Calculated properties

1. trigonal VTaCN (#156): SevenNet-0 (machine-learned potential) (remark: without LO-TO splitting) ω_max(Γ) 596 cm⁻¹
2. cubic BaZrO3 (Pm-3m), +2.4% biaxial strain in the (110) plane: GGA-PBE (remark: without LO-TO splitting) ω_max(Γ) 465 cm⁻¹ [observed: unstrained BaZrO3 (cubic perovskite, Pm-3m): highest zone-centre phonon 516 cm⁻¹ (single crystal, infrared reflectivity with Kramers-Kronig analysis)]
3. TaWS4, ultrathin sheet: PET-MAD-S 1.6 (machine-learned potential) (remark: without LO-TO splitting) ω_max(Γ) 393 cm⁻¹
4. hexagonal AuAg2Bi (#187): GGA-PBEsol (remark: without LO-TO splitting) ω_max(Γ) 155 cm⁻¹
5. α-molybdenum diboride: GGA-PBEsol (remark: doubtful: differences from other cells or methods may come from unequal k-meshes, smearings or other settings; without LO-TO splitting) ω_max(Γ) 847 cm⁻¹
6. monoclinic Li3V2SbO6 (#12): MACE-MPA-0 (machine-learned potential) (remark: without LO-TO splitting) ω_max(Γ) 483 cm⁻¹
7. tetragonal Sc3AlN4 (#139), (001) biaxial strain, ε∥ = +1%, ε⊥ = 0: r²SCAN (remark: without LO-TO splitting) ω_max(Γ) 613 cm⁻¹
8. AlB2N2P (Cm): DFT-LDA (remark: without LO-TO splitting) ω_max(Γ) 1405 cm⁻¹